First-principles data

| formula | symmetry | functional | volume [A^3/atom] | experiment |
|---|---|---|---|---|
| Zr2Ti4In3N3 | C2/c | DFT (r2SCAN) | 15.3 | - |
| orthorhombic CaY$_{4}$S$_{6}$ | Cmcm | DFT (r2SCAN) | 22.8 | - |
| tetragonal CaLaPd$_{5}$Sn$_{2}$ | P4/mmm | DFT (r2SCAN) | 20.9 | - |
| PbFePuO5 | C2/c | r²SCAN+U | 15.5 | - |
| orthorhombic Ni$_{3}$Pt | Pmmm | DFT (r2SCAN) | 11.9 | - |
| K3W2Cl9 | P63/m | r²SCAN+U+rVV10 | 25.1 | volume = 25.86 Å³/atom (diffraction) |
| NaMnBi | P4/nmm | r²SCAN+rVV10 | 25.7 | - |
| orthorhombic Ba$_{7}$Mn$_{8}$V$_{2}$O$_{10}$F$_{23}$ | Cmmm | r²SCAN+U | 14.6 | - |
| L12 CrPt$_{3}$ | Pm-3m | DFT (r2SCAN) | 14.8 | volume = 14.52 Å³/atom (diffraction) |
| orthorhombic CsBaAs | Pnma | r²SCAN+rVV10 | 40.3 | - |
| monoclinic SrNi$_{4}$P$_{6}$ | C2/c | DFT (r2SCAN) | 14.8 | - |
| TbRuGe | Pnma | DFT (r2SCAN) | 18.7 | - |